First-principles data

We ran r²SCANh on ordered Hg0.75Zn0.25Te (I-42m) and found that its formation energy is -0.33 eV/atom.
We ran DFT-r2SCAN on BaBiO6SrY (F-43m) and found that its formation energy is -2.62 eV/atom.
When Mn4O8Sr (C2/m) is calculated with DFT-r2SCAN, the formation energy is -2.25 eV/atom.
We ran DFT-r2SCAN on Sc4SiS2 (Pnma) (no spin) and found that its formation energy is -1.49 eV/atom.
We ran DFT-r2SCAN on Cs2Hg3I8 (Cm) and found that its formation energy is -0.83 eV/atom.
When Cu2CdGeTe2Se2 (Fmm2) is calculated with DFT-r2SCAN, the formation energy is -0.31 eV/atom.
We ran DFT-r2SCAN on AlRb6Sb3 (P2_1/m) and found that its formation energy is -0.57 eV/atom.
When CaNi2O6Pr (P2_1/m) is calculated with DFT-r2SCAN, the formation energy is -2.14 eV/atom.
We ran r²SCAN+U on Ca4Ga8MgO17 (C2) (treated as non-magnetic) and found that its formation energy is -2.58 eV/atom.
When CdS (F-43m) is measured, the formation enthalpy is -148 kJ/mol (give or take 0.022, at 298 K, by oxide melt solution calorimetry). We ran DFT-r2SCAN on hawleyite (cadmium sulfide) (treated as non-magnetic) and found that its formation energy is -0.81 eV/atom.
We ran DFT-r2SCAN on YPaO4 (I41/amd) and found that its formation energy is -4.02 eV/atom.
When AuSnY2 (Amm2) is calculated with DFT-r2SCAN, the formation energy is -0.91 eV/atom.